compound; symmetry; case; theory; remark; result; lab value
forsterite (Mg2SiO4); Pnma; +1.6% uniaxial strain along [100]; r²SCAN; -; atomic volume 10.4 Å3/atom; unstrained Mg2SiO4 (Pnma): volume 10.33 Å³/atom (298 K, diffraction)
In₂SeS; Pmn2₁, no. 31; -; GGA-PBE; -; lowest optical-branch frequency at the BZ center (negative for an imaginary mode) 35.11 cm^-1; -
HgZn₃Te₄; Amm2, no. 38; uniaxial strain ε = -1% along [010]; GGA-PBEsol; -; "length of lattice vector a 4.370 angstrom; lattice constant b 8.655 angstrom; lattice parameter c 12.44 angstrom; mass density 6.403 g/cm³; mean nearest-neighbour distance 2.648 angstrom; minimum first-shell distance around Hg 2.771 angstrom"; -
HfZrNi₆; P-6m2, no. 187; ε = +3% along [11-20], all other strain components zero; revPBE; -; mean density of states in a window of roughly ±0.2 eV centred on EF 0.267 states/eV per atom; -
MgSiN2; P-6m2; -; r2SCAN+D3(BJ); -; "mean density of states in a window of roughly ±0.2 eV centred on EF 0.508 states/eV per atom; mean Fermi velocity ⟨vF⟩ 2.036 10⁵ m/s"; -
NiIn₂TiO₆; P-6m2, no. 187; -; DFT-LDA; -; atomic volume 11.2 Å3/atom; -
NbW₂MoS₈; Imm2, no. 44; -; PBE+D3(BJ); -; "length of lattice vector a 3.191 angstrom; lattice constant b 23.90 angstrom; lattice parameter c 5.529 angstrom; mass density 6.401 g/cm³; mean nearest-neighbour distance 2.412 angstrom; minimum first-shell distance around W 2.414 angstrom"; -
Hg₂SSe; P3m1, no. 156; -; Stillinger-Weber (force field); -; lowest optical-branch frequency at the BZ center (negative for an imaginary mode) 23.63 cm^-1; -
HgZn₅Se₆; Pm, no. 6; biaxially strained by +1% in the (001) plane; mBJ; -; electron effective mass 0.18 m0; -
Pb₂CGe; P3m1, no. 156; -; GGA-PBEsol; -; atomic volume 24.5 Å3/atom; -
TiO₂; P4₂/mnm, no. 136; lattice fixed to that of SnO₂; rigid-ion Morse (force field); -; "Hill-averaged shear modulus GH 66.32 GPa; Hill-averaged Young's modulus 165.2 GPa; elastic stiffness c11 185.0 GPa; elastic stiffness c12 24.24 GPa; elastic stiffness c13 89.05 GPa; elastic stiffness c33 244.9 GPa"; unstrained TiO2 (phase not stated): shear modulus 111 GPa, Young's modulus 282 GPa (bulk)
Ca₂Fe₃O₅; C2/m, no. 12; -; PBE+U; -; magnetic moment 0.00 μ_B/atom; -
BiSbTe₃; R3m, no. 160; under an applied pressure of 4 GPa; GGA-PBEsol; -; relative volume change -5.955 %; -
wurtzite MgO; P6₃mc, no. 186; -; HSE; -; computed band-gap energy 5.09 eV; MgO (phase not stated): band gap 7.8 eV (bulk value, approximate)
Nb₂C; P-3m1, no. 164; under an applied pressure of 12 GPa; GGA-PBE; -; relative volume change -4.780 %; -
Te; P3121; -; RPBE; -; "elastic stiffness c33 52.03 GPa; elastic stiffness c44 25.02 GPa; Poisson's ratio (Voigt–Reuss–Hill average) 0.256; polycrystalline longitudinal elastic wave velocity vl 2.513 km/s; aggregate shear-wave velocity VS 1.439 km/s; Debye temperature ΘD from the average sound velocity 140.9 K"; C33 70.8 GPa (trigonal, single crystal, 298 K), C44 31.4 GPa (trigonal, single crystal), Poisson's ratio 0.33 (hexagonal), longitudinal speed of sound 2610 m/s, transverse speed of sound 1.41 km/s (polycrystal, 98% dense, ultrasonic pulse-echo), Debye temperature 153 K (low temperature limit)
B5N2As3; Imm2; at 8 GPa; GGA-PBE; -; "d_max from B to its first coordination shell 1.743 angstrom; relative volume change -4.050 %"; -
Ti₂InC MAX phase; -; -; WC; -; mean density of states in a window of roughly ±0.2 eV centred on EF 0.316 states/eV per atom; -
LaNbO4; I41/a; +3% biaxial strain in the (001) plane; GGA-PBEsol; -; "energy relative to the unstrained structure 17.72 meV atom⁻¹; average in-plane stress (tensile positive) 6.534 GPa"; -
CdPb3TeSe3; Cm; -; GGA-PBE; -; "mass density 7.309 g/cm³; mean nearest-neighbour distance 2.883 angstrom; length of lattice vector a 9.179 angstrom; lattice constant b 8.890 angstrom; lattice parameter c 6.117 angstrom; ∠(a, c) of the conventional cell 90.35 degrees"; -
Mg₃SeTe₂; P3m1, no. 156; biaxially strained by +0.5% in the (0001) plane; r2SCAN+D4; -; atomic volume 30.9 Å3/atom; -
InGaN₂; Cm, no. 8; uniaxial strain ε = +0.5% along [001]; GGA-PBEsol; -; "d_max from Ga to its first coordination shell 2.001 angstrom; average transverse strain -0.159 %"; -
Co₂Si; Pnma, no. 62; spin polarization neglected; WC; doubtful: it includes the strain energy of another functional's geometry; ΔE vs. the FM-initialized calculation 2.49 meV per Co atom; -
AuInTe₂; I4/mcm, no. 140; -; GGA-PBE; -; "mass density 8.679 g/cm³; mean nearest-neighbour distance 3.005 angstrom; length of lattice vector a 7.648 angstrom; lattice parameter c 7.418 angstrom; mean distance between the indium site and the 4 closest atoms 2.902 angstrom"; -